Calculated properties

Calculations on monoclinic TaWMo$_{2}$ in P2/m, No. 10 ((001) in-plane biaxial strain of +1%) with GGA-PBE yield a N(E) within ~0.2 eV of E$_{F}$ of 0.420 states/eV per atom, a ⟨v$_{F}$⟩ of 7.172 10⁵ m/s, a ΔE vs. the undeformed cell of 4.225 meV atom⁻¹ and a mean in-plane normal stress in the tension-positive convention of 4.078 GPa.
Calculations on monoclinic In$_{2}$AlGaSe$_{6}$ in Cm, No. 8 with MACE-MPA-0+D3(BJ) (machine-learned potential) yield a compression modulus of 51 GPa.
With r²SCAN, we obtain for hcp Ta in P63/mmc an average volume per atom of 18.5 Å^3/atom. Measurements on Ta (P-421m) find a volume of 18.41 Å³/atom (diffraction).
With DFT-LDA, we obtain for rhombohedral scandium aluminate in R32, No. 155 an effective mass of electrons of 1.78 m₀.